* Ca₄CuO₅ (space group No. 87): r2SCAN meta-GGA (remark: doubtful: the cells may be in different spin or electronic states, so their differences needn't come from the stated change) lattice constant a 7.341 Å, length of lattice vector c 4.821 Å
* ordered Mg₀.₂Cd₀.₄Zn₀.₄O (space group No. 1), -2% biaxial strain in the (001) plane: r2SCAN meta-GGA lattice constant a 3.279 Å, cell length b 4.819 Å, length of lattice vector c 8.912 Å, ρ 5.722 g/cc, average nearest-neighbor distance 2.005 Å, shortest Zn nearest-neighbour distance 1.946 Å
* SrMnIrAs2 (space group F222), +0.8% uniaxial strain along [001]: GGA-PBEsol lattice constant a 5.581 Å, cell length b 5.584 Å, length of lattice vector c 12.38 Å, ρ 8.342 g/cc, average nearest-neighbor distance 2.601 Å, shortest Ir nearest-neighbour distance 2.439 Å
* Sc2GeAt2 (space group R-3m), -2% biaxial strain in the (0001) plane: r2SCAN+D3(BJ) lattice constant a 3.971 Å, length of lattice vector c 31.69 Å, ρ 6.705 g/cc, average nearest-neighbor distance 2.852 Å, shortest Ge nearest-neighbour distance 2.713 Å, longest Ge–neighbour distance in the first coordination sphere 2.713 Å
* InB₃P₃As (space group No. 8), at 6 GPa: r2SCAN meta-GGA lattice constant a 12.82 Å, cell length b 3.384 Å, length of lattice vector c 6.023 Å, ρ 4.455 g/cc, average nearest-neighbor distance 2.042 Å, shortest B nearest-neighbour distance 1.934 Å
* In₃Ga₃PSb₅ (space group No. 25), -2.4% biaxial strain in the (001) plane: r2SCAN meta-GGA lattice constant a 5.420 Å, cell length b 5.470 Å, length of lattice vector c 10.01 Å, ρ 6.675 g/cc, average nearest-neighbor distance 2.780 Å, shortest Sb nearest-neighbour distance 2.613 Å
* InAlSb2 (space group R3m), +2% biaxial strain in the (0001) plane: r2SCAN meta-GGA lattice constant a 4.591 Å, length of lattice vector c 21.84 Å, ρ 4.815 g/cc, average nearest-neighbor distance 2.734 Å, shortest Al nearest-neighbour distance 2.672 Å, longest Al–neighbour distance in the first coordination sphere 2.765 Å
* C4H12Si (space group Pnma): HSE06+D3 lattice constant a 12.80 Å, cell length b 7.990 Å, length of lattice vector c 6.190 Å, ρ 0.925 g/cc, average nearest-neighbor distance 1.138 Å, shortest C nearest-neighbour distance 1.092 Å [measured: a = 13.131, b = 8.198, c = 6.329 Å (single crystal, 100 K, single-crystal X-ray diffraction, on the paper's own axes)]